{"compound": "Rb2SeCl4IBr", "space_group": "I4mm", "system": "+0.75% shear strain between [100] and [001]", "method": "PBEsol", "remark": "without LO-TO splitting", "top optical phonon [cm⁻¹]": 264}
{"compound": "Zn3TeS2", "space_group": "I212121", "method": "DD-r²SCANH", "theoretical band gap [eV]": 2.21}
{"compound": "SrAl2Te4", "space_group": "I422", "method": "PET-OMAD-S (machine-learned potential)", "remark": "without LO-TO splitting", "top optical phonon [cm⁻¹]": 337}
{"compound": "InGa2PAs2", "space_group": "P3m1", "method": "r2SCAN", "energy of formation [eV per atom]": -0.41}
{"compound": "V2MoCr", "space_group": "F-43m", "system": "(001) in-plane biaxial strain of +3%", "method": "r2SCAN", "volume [Å³ per atom]": 13.8}
{"compound": "Hf2Zr4TiVN4", "space_group": "Imm2", "method": "PBEsol", "remark": "doubtful: the cell and its end members may not have kept one structure", "energy of mixing from HfZr2TiN2 and HfZr2VN2 in the Amm2 structure [meV/atom]": 0.433}
{"compound": "Ba2MgS2Cl2", "space_group": "I4/mmm", "method": "r2SCAN", "hole mass (harmonic mean over directions) [m_e]": 0.807, "highest zone-centre vibration of the computed cell [cm⁻¹]": 373.3}
{"compound": "Ca3SbBr3", "space_group": "Pm-3m", "method": "PBEsol", "energy of formation [eV per atom]": -1.79}
{"compound": "NbCoSi", "space_group": "P4/nmm", "method": "HSE06", "remark": "without LO-TO splitting", "top optical phonon [cm⁻¹]": 439}
{"compound": "Co2Al2Ge", "space_group": "P-3m1", "method": "BEEF-vdW", "energy of formation [eV per atom]": -0.37}
{"compound": "ordered Al0.5Ga1.5NAs", "space_group": "P3m1", "method": "LDA", "volume [Å³ per atom]": 16.4}
{"compound": "Co4AlIn2Ge", "space_group": "Pmmm", "method": "PBEsol", "remark": "without LO-TO splitting", "top optical phonon [cm⁻¹]": 295}
{"compound": "Tl2H2I3Br", "space_group": "Fmm2", "method": "HISS", "theoretical smallest direct gap [eV]": 2.955}
{"compound": "CaSc2ZrO6", "space_group": "R3", "system": "2.5 GPa", "method": "r2SCAN", "static permittivity": 16.8}
{"compound": "Ti4AlN2S", "space_group": "P-6m2", "method": "HSE12s", "bulk modulus [GPa]": 187}
{"compound": "RbIn2TlSe4", "space_group": "P-6m2", "system": "(10-10) in-plane biaxial strain of -1%", "method": "DSH+SOC", "theoretical band gap [eV]": 1.26}
{"compound": "AuGeAs2", "space_group": "C2/m", "system": "at 10 GPa", "method": "r2SCAN", "lattice constant a [Å]": 11.04, "lattice constant b [Å]": 3.581, "lattice constant c [Å]": 3.902, "density [g/cm³]": 9.614, "mean distance to the nearest neighbour [Å]": 2.509, "shortest distance from Ge to its first shell of neighbours [Å]": 2.648}
{"compound": "Ga2SbTe2Se2", "space_group": "Cm", "method": "PET-MAD-S 1.6 (machine-learned potential)", "remark": "doubtful: the cell and its end members may not have kept one structure", "energy of mixing from Ga2SbSe4 and Ga2SbTe4 in the I4/m structure [meV/atom]": 4.285}
{"compound": "La3P2Se", "space_group": "Immm", "method": "r2SCAN", "lowest optical phonon at the zone centre (negative if imaginary) [cm⁻¹]": 92.29}
{"compound": "Fe3Ga2Al", "space_group": "P4/mmm", "method": "PET-OMat-S (machine-learned potential)", "bulk modulus [GPa]": 162}
{"compound": "C15 LaIr2", "method": "optPBE-vdW", "volume [Å³ per atom]": 19.6, "lab value": "volume 18.92 Å³/atom (diffraction)"}
{"compound": "AlB2N3", "space_group": "P3m1", "system": "5 GPa", "method": "HSE06", "theoretical smallest direct gap [eV]": 5.713}
{"compound": "ZrNbAs2", "space_group": "P-6m2", "method": "PBEsol", "remark": "without LO-TO splitting", "top optical phonon [cm⁻¹]": 274}
{"compound": "Zn7Sn3", "space_group": "C2/m", "method": "PBEsol", "theoretical band gap [eV]": 0.00}